* C16H22Br6F2N2Pb in P-1: DFT-LDA E_form -0.37 eV per atom
* MgO₃Ti in Cmcm, orthorhombic: TPSS (remark: doubtful: it includes the strain energy of another functional's geometry) E_form -2.92 eV per atom; vs lab value: MgO3Ti (R-3): formation enthalpy = -1570 kJ/mol (298 K, Kubaschewski's thermochemical tables)
* Re4Fe7RhSi4 in P-43m: MS-PBEl (remark: doubtful: it includes the strain energy of another functional's geometry) E_form -0.04 eV per atom
* CdPb₂Te₃ in I4/mmm, tetragonal: SevenNet-0 (machine-learned potential) E_form -0.39 eV per atom